Computed values

- Al3P2As [Imm2]: GFN1-xTB (tight binding) (remark: without LO-TO splitting) top zone-centre optical mode 402 cm⁻¹
- MoP [P-6m2], -2% biaxial strain in the (11-20) plane: DFT-r2SCAN a 3.202 Å, lattice parameter c 3.116 Å, theoretical density 7.484 g/cm³, average nearest-neighbour interatomic distance 2.420 Å, minimum first-shell distance around P 2.420 Å, longest P bond length in the first coordination shell 2.436 Å [expt.: unstrained MoP (P-6m2): density 7.34 g/cm³; unstrained MoP (WC type, hexagonal, P-6m2): a = 3.23, c = 3.207 Å]
- PtNiCo₂La₂As₄ [C222]: DFT-r2SCAN (remark: doubtful) arithmetic mean of the Voigt and Reuss shear moduli 40.99 GPa, Young's modulus E in the Hill approximation 108.6 GPa, highest Gamma-point phonon wavenumber of the calculated cell 245.5 cm⁻¹, Poisson's ratio (Hill) 0.324, vL (polycrystal) 4.289 km/s, S-wave velocity of the polycrystalline material 2.187 km/s
- ordered Al₀.₆Ga₀.₄Sb₀.₄As₀.₆ [Cm], biaxial ε∥ = +0.5%, (001) plane: DFT-HSE06 theoretical direct gap Eg,dir 1.691 eV, E(ε) − E(0) 0.491 meV per atom, avg. in-plane stress (+ = tension) 0.620 GPa
- Mo₃Nb₅ [Pmm2]: PET-OMat-S (machine-learned potential) (remark: without LO-TO splitting) top zone-centre optical mode 250 cm⁻¹
- VRhZn [P4/nmm], -3% biaxial strain in the (001) plane: r2SCAN+D3(BJ)-ATM theoretical bandgap energy 0.00 eV
- rutile-type IrO₂, +2% uniaxial deformation along [100]: revTPSS mean atomic volume 10.8 Å^3/atom [expt.: unstrained IrO2 (P42/mnm): volume 10.68 Å³/atom (diffraction)]
- NiAs-type NbS [P63/mmc], +2% uniaxial strain along [1-100], other dimensions held: DFT-r2SCAN (remark: without LO-TO splitting) top zone-centre optical mode 366 cm⁻¹
- NiSc₂As [Amm2]: DFT-PBEsol D(E) averaged from about 0.2 eV below to about 0.2 eV above EF 0.665 states/eV per atom, ⟨vF⟩ 2.622 10⁵ m/s
- ordered ScTe₀.₅S₀.₅ [R3m], biaxial ε∥ = +1%, (11-20) plane: DFT-r2SCAN (remark: doubtful: the average over energy may be far from the value at the Fermi level itself, and can even change the other way) D(E) averaged from about 0.2 eV below to about 0.2 eV above EF 0.224 states/eV per atom
- Ir₃Si [I4/mcm]: PET-MAD-S 1.6 (machine-learned potential) E_f -0.40 eV/atom [expt.: formation enthalpy -36.7 kcal/mol, or -0.398 eV/atom (298 K)]
- InNbTa₂ [P4/mmm]: DFT-PBEsol bulk resistivity at room temperature 27.4 μΩ cm
- PbHfGe₂O₈ [Cmm2]: DFT-PBEsol directionally averaged hole effective mass (harmonic mean) 1.788 m0, arithmetic mean of the Voigt and Reuss shear moduli 93.56 GPa, Young's modulus E in the Hill approximation 241.9 GPa, Poisson's ratio (Hill) 0.293, vL (polycrystal) 6.282 km/s
- ordered Si₀.₅Ge₀.₁₂₅Sn₀.₃₇₅ [Cmm2]: DFT (LDA) D(E) averaged from about 0.2 eV below to about 0.2 eV above EF 0.024 states/eV per atom, arithmetic mean of the Voigt and Reuss shear moduli 44.38 GPa, Young's modulus E in the Hill approximation 109.7 GPa, Poisson's ratio (Hill) 0.236, empirically predicted hardness HV 6.701 GPa, vL (polycrystal) 5.280 km/s
- W₂HfSi₂C₅ [R3m]: DFT-r2SCAN mean atomic volume 12.4 Å^3/atom
- In₂NiCo₂ [R3m]: PBEsol+SOC D(E) averaged from about 0.2 eV below to about 0.2 eV above EF 1.310 states/eV per atom, maximum local spin moment 1.516 μB, max. abs. orbital moment on a single atom 0.115 μB
- rock-salt BaO [Fm-3m], biaxial ε∥ = +1%, (001) plane: DD-r2SCANH theoretical direct gap Eg,dir 4.107 eV [expt.: unstrained BaO (NaCl type, Fm-3m): smallest direct gap 3.98 eV (single crystal, 2 K, direct gap at X point)]
- ordered Mg₀.₅Zn₀.₅InF₃ [Fm-3m]: PET-MAD-S 1.6 (machine-learned potential) bulk modulus K 80 GPa
- ordered KAl₀.₅Ga₀.₅S₂ [C2]: PET-OMAD-S (machine-learned potential) E_f -1.16 eV/atom
- kesterite SnZnAg₂Te₄: WC (remark: doubtful: it includes the strain energy of another functional's geometry) E_f -0.16 eV/atom
- ordered Mg₀.₅Zn₀.₅S₀.₇₅Te₀.₂₅ [R3m], biaxial ε∥ = +0.75%, (0001) plane: SevenNet-l3i5 (machine-learned potential) mean atomic volume 24.2 Å^3/atom
- Bi₂SnPd [Cmmm], same cell size and shape as PdSnSb₂: DFT-PBEsol (remark: doubtful) ⟨vF⟩ 8.784 10⁵ m/s
- ordered Zr₀.₅Ti₁.₅PbO₂ [Amm2]: DFT-PBEsol (remark: doubtful) bulk modulus K 89 GPa
- In₄BSb₅ [R3m]: TASK theoretical bandgap energy 0.00 eV
- GaAuZr₂ [P4/mmm]: PET-OMat-S (machine-learned potential) (remark: without LO-TO splitting) top zone-centre optical mode 202 cm⁻¹
- ZnCdMgTe₃ [P1]: GW (G0W0 from PBE) theoretical bandgap energy 2.41 eV
- Sn₂AuCu₂ [P3m1]: DFT-r2SCAN theoretical density 10.04 g/cm³, average nearest-neighbour interatomic distance 2.628 Å, a 4.467 Å, lattice parameter c 5.372 Å, ⟨d⟩ from the Cu site to its 11 NNs 2.810 Å
- rutile SnO₂, under an applied pressure of 15 GPa: HSE06@PBE theoretical bandgap energy 3.53 eV [expt.: SnO2 (P42/mnm) at ambient pressure: band gap 3.6 eV (0 K)]
- CaAuZn2Si [I4mm], -1.2% uniaxial strain along [100]: PET-OMAD-S (machine-learned potential) (remark: without LO-TO splitting) top zone-centre optical mode 340 cm⁻¹
- 4H-Ge [P6₃/mmc]: optPBE-vdW mean atomic volume 24.1 Å^3/atom [expt.: Ge (Fd-3m): volume 22.63 Å³/atom (298 K, diffraction)]
- PtTl₂IBr₅ [I4mm]: DFT-HSE06 theoretical bandgap energy 1.60 eV
- PtRu₂Nb [P4/mmm]: PET-OMat-S (machine-learned potential) lowest optical-branch frequency at the BZ center (negative for an imaginary mode) 121.8 cm⁻¹